First-principles data

Sc2GaF9 [P-3m1] (-2.4% axial strain in the [0001] direction) was studied in PET-MAD-S 1.6+D3(BJ) (machine-learned potential), where its atomic volume equals 15.2 Å^3/atom.

B2Al5P7 [R3m] (6 GPa) was studied in hybrid DFT (HSE06), where its calculated minimum direct band gap equals 2.190 eV.

Pt7Ge3Si [P-6m2] was studied in GAM (remark: doubtful: it includes the strain energy of another functional's geometry), where its ΔEf equals -0.34 eV atom⁻¹.

Within DFT-PBE, Tb12Fe2Cd3 [I4/mmm] (remark: 4f levels left out) is found to have a calculated band gap on the k-point mesh, which may exceed the true gap (0 if below 0.1 eV) of 0.00 eV.

Pb2CdSn3S6 [C2/m] (-2% axial strain in the [100] direction) was studied in DFT-PBEsol, where its atomic volume equals 23.7 Å^3/atom.

Within r²SCAN+D3(BJ), TaS2 [P-6m2] is found to have an atomic volume of 19.4 Å^3/atom. In experiments on TaS2 (Fmm2), the volume is 35.06 Å³/atom (diffraction).

Cs2FeF5 [P4/mmm] (lattice parameters set to Rb2FeF5 values) was studied in DFT (r2SCAN), where its calculated bandgap equals 2.28 eV.

Within DFT-PBEsol, Ti2Nb6C4AsP3 [Cm] is found to have an atomic volume of 13.2 Å^3/atom.

Within DFT-PBEsol, ordered GaSe0.5S0.5 [P2/m] (+1% uniaxial deformation along [010], cell otherwise fixed) is found to have a mh* (harmonic average over directions) of 0.574 m_0, an E_strained − E_unstrained of 0.486 meV per atom and a longitudinal stress in uniaxial tension (+) or compression (−) of 0.959 GPa.

Within hybrid DFT (HSE06), ScRuAl5 [P4/mmm] is found to have an atomic volume of 16.9 Å^3/atom.

Sc4FeAl3 [P4/mmm] was studied in revTPSS (remark: doubtful: it includes the strain energy of another functional's geometry), where its ΔEf equals -0.39 eV atom⁻¹.

FrMnBi [P4/nmm] (lattice parameters set to FrMnSb values) was studied in DFT-PBEsol, where its net spin moment equals 0.00 Bohr magnetons per atom.

Within DFT (LDA), RhPtAl2 [Fm-3m] is found to have an atomic volume of 13.5 Å^3/atom.

ZrTiVN3 [P-3m1] (P-3m1 chemical order, 33% hetero-pairs) was studied in optB86b-vdW, where its density of states within about 0.4 eV of the Fermi energy equals 0.561 states/eV per atom.

Cu2CdHfSe4 [I-42m] (+1% axial strain in the [001] direction) was studied in hybrid DFT (HSE06), where its calculated minimum direct band gap equals 2.125 eV, its E_strained − E_unstrained equals 0.212 meV per atom and its longitudinal stress in uniaxial tension (+) or compression (−) equals 0.325 GPa.

Within hybrid DFT (HSE06), NiPt5Cu4 [P4/mmm] is found to have a calculated bandgap of 0.00 eV.